DFT results

Formula  Symmetry  Functional  Remark  Calculated band gap [eV]  measured
potassium perchlorate (KClO₄)  Pnma  HSE06  -  8.15  band gap 6.0 eV (approximate value)
CoSb2-type rhodium diphosphide  -  HSE06  -  0.82  optical gap 1.0 eV (300 K, direct, approximate)
MgZn₃Te₄  I4̄2m  DD-r2SCANH with spin-orbit coupling  -  2.46  MgZn3Te4 (alloy, F-43m): band gap 2.4 eV (UV-vis-NIR transmittance)
ThTe₂Br₂  C2/m  r2SCAN+rVV10  -  0.40  -
Ba₄In₂Te₂Se₅  P4/mbm  r2SCAN+rVV10  -  2.18  -
Y₁₁OsF₃₆  P1  HSE06  -  3.87  -
copper(I) vanadate (Cu₃VO₄)  I4̄2m  HSE06  -  1.81  optical gap 1.17 eV (roughly, at an unstated temperature, by diffuse reflectance, on a powder)
Sr₇PdRh₈Te₈O₄₈  C2  HSE06  -  1.88  -
Al₁₆SbAs₁₅S₄₈  Cm  optB86b-vdW  -  1.06  -
CuMgInTe₃  Cm  DD-RSH-CAM with spin-orbit coupling  -  1.65  -
Hg2SiO4  Fddd  DD-r2SCANH with spin-orbit coupling  -  3.93  -
MnAlCl₆  C2  HSE06  -  1.50  -
La₃SbN₂  Pmmn  HSE06  -  0.22  -
TcIr₈  I4/mmm  r2SCAN+rVV10  -  0.00  -
Cd₁₅CrSi₁₆N₃₂  P1  HSE06  -  1.94  -
Ba₃Sb₂O₆  P1̄  HSE06  -  3.78  -
MgGa₂Te₂Se₂  C2  DD-r2SCANH with spin-orbit coupling  -  2.61  -
Y₈WSi₇O₂₈  Cm  r2SCAN0  -  3.63  -
MgSO4  Cmcm  an optimally tuned hybrid  -  10.13  -
AgZn3GaSe5  P1  DD-r2SCANH with spin-orbit coupling  -  2.20  -
RaErAuSe3  Cmcm  HSE06  4f levels left out  1.97  -
RhB₂₆N₂₇  Cm  HSE06  -  3.28  -
Be₁₅Ge₁₆BiP₃₂  P4̄  HSE06  -  0.00  -
Cd₃GaO₄  Pmn2₁  HSE06  -  0.00  -